Computed values

copper gallium iodide (CuGaI4) (P2/m); r2SCAN+D3(BJ) (remark: doubtful: it includes the strain energy of another functional's geometry); E_f -0.56 eV/atom
Ti2TaNbSi2Ge2 (Pmm2), +2% biaxial strain in the (010) plane, other dimensions held; PET-OMAD-S (machine-learned potential); E_strain 14.64 meV per atom; mean in-plane stress (negative in compression) 7.227 GPa
silver niobium sulfide (Ag3NbS4) (P-43m); PBEsol; lowest q = 0 optical phonon frequency ν_opt (minus sign if imaginary) 50.18 cm⁻¹
L12 lanthanum tristannide; rev-vdW-DF2; mean Fermi speed 6.189 10⁵ m/s; Hill shear modulus 23.35 GPa; E_Hill 61.11 GPa; stiffness matrix element C11 73.14 GPa; stiffness matrix element C12 43.33 GPa; stiffness matrix element C44 31.54 GPa; vs experiment: Young's modulus = 64 GPa (nanoindentation), C11 = 70.5 GPa (295 K, inelastic neutron scattering), C12 = 42 GPa (295 K, inelastic neutron scattering), C44 = 33.5 GPa (295 K, inelastic neutron scattering)